Computed values

Crystal & Space group & System & Method & Result & measured \\
\hline
hexagonal Y$_{3}$IrAl$_{3}$Si$_{2}$ (yttrium iridium aluminum silicide) & P$\bar{6}$2m, hexagonal & - & DFT (PBE) & volume 19 Å³/atom & - \\
monoclinic AlTiBO$_{5}$ & P2$_{1}$, monoclinic & - & r2SCAN meta-GGA & magnetic moment per atom 0.0 Bohr magnetons per atom & - \\
LuMoB4 & Cmmm & - & r2SCAN meta-GGA & calculated bandgap energy 0.0 eV & - \\
hexagonal HfMnGe (hafnium manganese germanide) & P$\bar{6}$2m, hexagonal & - & r2SCAN meta-GGA & volume 17 Å³/atom & - \\
MnTaN2 & Cmcm & - & r2SCAN meta-GGA & D$_{calc}$ 10.56 g/cm3; decomposition energy ΔE$_{d}$ (compound minus competing phases) 97 meV/atom; cohesive energy (E$_{coh}$) 6.10 eV/atom; DOS(E$_{F}$) 0.13 per eV per atom & - \\
tetragonal LiTmTe$_{2}$ (lithium thulium telluride) & I$\bar{4}$2d, tetragonal & - & r2SCAN+rVV10 & volume 36 Å³/atom & - \\
tetragonal EuAu$_{2}$Ge$_{2}$ (europium gold germanide) & I4/mmm, tetragonal & - & r2SCAN meta-GGA & volume 21 Å³/atom & - \\
cubic Fe$_{3}$Sn intermetallic & Fm$\bar{3}$m, cubic & - & DFT (PBE) & D$_{calc}$ 8.74 g/cm3; decomposition energy ΔE$_{d}$ (compound minus competing phases) 92 meV/atom; cohesive energy (E$_{coh}$) 4.38 eV/atom; DOS(E$_{F}$) 0.85 per eV per atom & - \\
rhombohedral BiAlO$_{3}$ & - & - & DD-RSH-CAM with spin-orbit coupling & calculated bandgap energy 4.3 eV & - \\
hexagonal MnOs intermetallic & P6$_{3}$/mmc, hexagonal & - & r2SCAN meta-GGA & magnetic moment per atom 0.0 Bohr magnetons per atom & - \\
rhombohedral NbSCl & R3m, rhombohedral & - & r2SCAN meta-GGA & volume 21 Å³/atom & - \\
monoclinic FeOsO$_{4}$ (iron osmium oxide) & P2$_{1}$/c, monoclinic & start: r²SCAN & spin-polarised G0W0@r2SCAN & energy separation from the CBM up to the lowest empty d state in one-shot GW on r2SCAN 0.00 eV & - \\
monoclinic NiFe(PO$_{4}$)F & C2/c, monoclinic & - & PBE+U & magnetic moment per atom 0.0 Bohr magnetons per atom & - \\
rhombohedral TlBiSe$_{2}$ (thallium bismuth selenide) & R$\bar{3}$m, rhombohedral & gap: HSE06, wavelength: 589, thickness: 500 & r2SCAN+rVV10 with independent particles and HSE06's gap, at long wavelengths & long-wavelength refractive index (IPA) 4.08; static birefringence Δn (IPA) 0.087 & - \\
orthorhombic Be$_{11}$Si$_{2}$B$_{6}$ & C222, orthorhombic & - & DFT (PBE) & magnetic moment per atom 0.0 Bohr magnetons per atom & - \\
tetragonal GdScSi (gadolinium scandium silicide) & I4/mmm, tetragonal & - & r2SCAN meta-GGA & magnetic moment per atom 2.7 Bohr magnetons per atom & - \\
In2Te3 & Cc & - & r2SCAN+rVV10 & volume 36 Å³/atom & In2Te3 (F-43m): volume 35.18 Å³/atom (diffraction) \\
B2 RbCl & - & - & HSE06 hybrid DFT & magnetic moment per atom 0.0 Bohr magnetons per atom & - \\
monoclinic Al$_{3}$CrO$_{6}$ (aluminum chromium oxide) & Cm, monoclinic & - & r2SCAN+U & D$_{calc}$ 3.91 g/cm3; decomposition energy ΔE$_{d}$ (compound minus competing phases) 25 meV/atom & - \\
hexagonal LiZnSb & - & - & r2SCANh & calculated bandgap energy 1.2 eV & - \\
monoclinic LiCr$_{2}$O$_{4}$ (lithium chromium oxide) & C2/m, monoclinic & - & PBE+U & ΔE$_{f}$ -2.2 eV/atom & - \\
cubic Cs$_{3}$InCl$_{6}$ (cesium indium chloride) & Fm$\bar{3}$m, cubic & - & r2SCAN meta-GGA & volume 38 Å³/atom & - \\
orthorhombic Na$_{9}$(N$_{3}$)I$_{8}$ & Immm, orthorhombic & - & DFT (PBE) & calculated minimum direct band gap 3.56 eV & - \\
triclinic K$_{2}$AlTaS$_{5}$ (potassium aluminum tantalum sulfide) & P$\bar{1}$, triclinic & - & r2SCAN+rVV10 & volume 26 Å³/atom & - \\